{"formula": "Pb2BiNbO6", "sg": "P4/mmm, tetragonal", "xc": "DFT (PBEsol)", "V/N [Å³/atom]": 15}
{"formula": "Na2TaNbO6", "sg": "P4/mmm", "xc": "DFT (PBE)", "calculated Eg^dir [eV]": 2.039}
{"formula": "LaIrSi3", "sg": "I4mm, tetragonal", "case": "-3% (001) biaxial strain", "xc": "PET-OMat-S (machine-learned potential)", "strain energy [meV per atom]": 22.95, "average in-plane normal stress (+ tensile, − compressive) [GPa]": -7.092}
{"formula": "ZrSnS2Se2", "sg": "P3m1, trigonal", "xc": "PBE+D3(BJ)", "calculated E_gap [eV]": 0.5}
{"formula": "BaMn2As2", "sg": "I4/mmm, tetragonal", "measured": "ordered moment 3.88 μB (tetragonal ThCr2Si2-type, for Mn, 10 K, neutron powder diffraction)", "xc": "r2SCAN meta-GGA", "remark": "not the ground state", "N(E) within ~0.2 eV of EF [states/eV per atom]": 0.716, "DOS spin polarization near EF [%]": -5.30, "max. atomic spin moment ms [μ_B]": 3.341}
{"formula": "TiSiC2", "sg": "P3m1, trigonal", "case": "(11-20)-plane biaxial strain: +1.6%, cell clamped out of plane", "xc": "MACE-MPA-0 (machine-learned potential)", "strain energy [meV per atom]": 6.513, "average in-plane normal stress (+ tensile, − compressive) [GPa]": 5.545}
{"formula": "Fe", "sg": "I4/mmm, tetragonal", "case": "+2.4% (001) biaxial strain", "measured": "Fe (bct, I4/mmm): saturation moment per atom 2.2 μB (40 K, 0.8 nm film on MgO(001), Au capped, polarised neutron reflection)", "xc": "DFT (PBE)", "magnetization M [μ_B/atom]": 0.0}
{"formula": "HfTa2Nb2N5", "sg": "I4mm, tetragonal", "case": "+0.75% (001) biaxial strain", "xc": "r2SCAN meta-GGA", "calculated E_gap [eV]": 0.0}
{"formula": "HfTi3O8", "sg": "P2/m, monoclinic", "xc": "DFT (PBEsol)", "remark": "doubtful: it includes the strain energy of another functional's geometry", "formation energy from the elements [eV per atom]": -3.2}
{"formula": "NiAs-type MnSe", "sg": "P63/mmc, hexagonal", "measured": "MnSe (P63mc): volume 24.70 Å³/atom (diffraction)", "xc": "DFT-LDA", "V/N [Å³/atom]": 17}
{"formula": "ZrMoS5", "sg": "I4mm, tetragonal", "xc": "DFT (PBE)", "N(E) within ~0.2 eV of EF [states/eV per atom]": 0.530}
{"formula": "ScTaO4", "sg": "I-4m2, tetragonal", "xc": "DFT (PBEsol)", "incompressibility [GPa]": 177}
{"formula": "Mn3O4", "sg": "I41/amd", "measured": "volume 11.21 Å³/atom (diffraction)", "xc": "DFT-LDA", "remark": "not the ground state; doubtful: it relaxed to a cell whose proportions differ from the given one's by over 8%", "V/N [Å³/atom]": 10}
{"formula": "Pt2Ni2GeSi3", "sg": "Pm, monoclinic", "case": "-0.8% (010) biaxial strain", "xc": "DFT (PBEsol)", "unit-cell edge length a [angstrom]": 5.356, "cell length b [angstrom]": 3.551, "unit-cell parameter c [angstrom]": 5.755, "ρ_calc [g/cm3]": 10.08, "mean distance to the closest neighbouring atom [angstrom]": 2.369, "d_min(Ni–first shell) [angstrom]": 2.351}
{"formula": "sarcopside-type Ni3P2O8", "sg": "P21/c", "xc": "LDA+U", "max. atomic spin moment ms [μ_B]": 1.734}
{"formula": "rock salt ZrN", "measured": "bulk modulus 216 GPa (single crystal, from measured single-crystal elastic constants)", "xc": "DFT (PBEsol)", "incompressibility [GPa]": 270}